DFT results

Al1 C1 Pr3 (space group Pm-3m, #221); SevenNet-l3i5 (machine-learned potential); formation enthalpy -0.19 eV per atom
Ge2 N4 Si1 (space group Cc, #9), +0.75% (001) biaxial strain; PBE0@PBE; calculated energy gap 4.67 eV
MoWTe4 (space group P-6m2); PBE0; calculated energy gap 1.85 eV
rocksalt TiN, uniaxial strain ∥ [111]: -0.75%; PBEsol; volume 9.3 Å3/atom; vs measured: unstrained TiN (Fm-3m): volume = 9.51 Å³/atom (diffraction)
C1 Cr1 Hf1 N1 (space group R3m, #160); PBE (remark: not the ground state); volume 10.7 Å3/atom
Cd2 I1 P1 (space group R3m, #160), uniaxial strain ∥ [1-100]: +3%; LDA; elastic strain energy 4.539 meV per atom; tension-positive uniaxial stress 1.671 GPa
ordered Hf0.25Ti0.75O2 (space group P2, #3); r2SCANh; calculated lowest direct bandgap 3.981 eV
Al1 In1 N3 Sc1 (space group P-3m1, #164); rev-vdW-DF2 (remark: doubtful: it includes the strain energy of another functional's geometry); formation enthalpy -1.02 eV per atom
Ga-I, uniaxial strain ∥ [010]: -0.8%; PBEsol; calculated energy gap 0.00 eV; vs measured: unstrained Ga (Cmce): band gap = 0 eV (a metal, no gap)
S2 Se2 Ti1 W1 (space group P3m1, #156); GFN1-xTB (tight binding) (remark: doubtful: it relaxed to a cell whose proportions differ from the given one's by over 8%); incompressibility 56 GPa
Ge4SnSiN8 (space group R3m), -1% biaxial strain in the (0001) plane; PBEsol; volume 10.0 Å3/atom
ordered AuBr0.5I0.5 (space group Amm2, #38), under biaxial strain of +2% in the (010) plane, other dimensions fixed; PBE+D3(BJ); average nearest-neighbour interatomic distance 2.635 angstrom; shortest bond length from I to its first coordination sphere 2.692 angstrom; longest I bond length in the first coordination shell 2.692 angstrom
ordered CoGe0.25Si0.75 (space group R3, #146); WC; calculated energy gap 0.00 eV
La4 O9 Y2 (space group C2/m, #12), -0.75% (001) biaxial strain; PBE; calculated energy gap 3.78 eV
Ga1 Sb1 Se3, ultrathin sheet; HSEsol; calculated energy gap 0.89 eV
ordered W0.5Mo0.5 (space group Cmmm, #65), -2.4% (001) biaxial strain; RPBE; average DOS within approximately ±0.2 eV of the Fermi level 0.559 states/eV per atom; elastic strain energy 29.30 meV per atom; average in-plane stress (tensile positive) -12.28 GPa
fcc ScH2; PBEsol; average DOS within approximately ±0.2 eV of the Fermi level 0.234 states/eV per atom; ⟨vF⟩ 5.662 10⁵ m/s; Voigt–Reuss–Hill shear modulus 69.69 GPa; isotropic Young's modulus in the Voigt–Reuss–Hill (VRH) scheme 170.6 GPa; elastic modulus C11 175.0 GPa; elastic modulus C12 66.97 GPa
Bi1 K1 O6 Sn2 (space group Amm2, #38); SevenNet-l3i5 (machine-learned potential) (remark: without LO-TO splitting); top zone-centre optical mode 709 1/cm
Si1 Ti1 (space group Cmmm, #65), under biaxial strain of +2.25% in the (001) plane, other dimensions fixed; r²SCAN (remark: without LO-TO splitting); top zone-centre optical mode 344 1/cm
312 MAX phase Ti3C2Sn; PBE; average DOS within approximately ±0.4 eV of the Fermi level 0.345 states/eV per atom
NiIr (space group Fd-3m); LDA (remark: doubtful: the average over energy may be far from the value at the Fermi level itself, and can even change the other way); average DOS within approximately ±0.4 eV of the Fermi level 1.513 states/eV per atom
Al1 B1 Sc3 (space group Pm-3m, #221), P = 6 GPa; r²SCAN; lattice parameter a 4.552 angstrom; density ρ 3.039 g/cm³; average nearest-neighbour interatomic distance 2.465 angstrom; mean distance d_avg of the 12 nearest atoms from the Al site 3.219 angstrom
Ag4 Cd1 La2 Mg1 (space group P4/mmm, #123); PET-MAD-S 1.6 (machine-learned potential); Voigt–Reuss–Hill shear modulus 3.71 GPa; isotropic Young's modulus in the Voigt–Reuss–Hill (VRH) scheme 10.91 GPa; elastic modulus C11 63.44 GPa; elastic modulus C12 58.09 GPa; elastic modulus C13 54.51 GPa; elastic modulus C33 68.51 GPa
Se5 Ta1 V1 (space group I4mm, #107); PBE; average DOS within approximately ±0.2 eV of the Fermi level 0.562 states/eV per atom; degree of spin polarisation around EF 38.93 %; largest atomic spin magnetic moment 0.925 μB
ZnIn2GeO6 (space group P-6m2); PBE; minimum optical phonon frequency ω_min at the Γ point (imaginary modes negative) 66.63 1/cm
Li3 Nb1 S4 (space group P-43m, #215); PBEsol; harmonic average of the effective mass of holes over crystal directions 1.997 m_0
Pb1 Se5 Sn4 (space group I4/mmm, #139); PBEsol; formation enthalpy -0.47 eV per atom
Bi3 Ir1 (space group Im-3, #204); PBEsol; calculated energy gap 0.00 eV
Al1 Ga1 In2 N4 (space group P3m1, #156), uniaxial strain ∥ [11-20]: -0.8%; PBE0@PBE; calculated energy gap 2.34 eV
SrPbHf2S6 (space group Amm2); MACE-MPA-0 (machine-learned potential); minimum optical phonon frequency ω_min at the Γ point (imaginary modes negative) 19.68 1/cm
As1 Mg3 P1 (space group Cmme, #67); MACE-MPA-0 (machine-learned potential); formation enthalpy -0.48 eV per atom
Y2CdS4 thiospinel; vdW-DF-cx; harmonic average of the effective mass of holes over crystal directions 0.505 m_0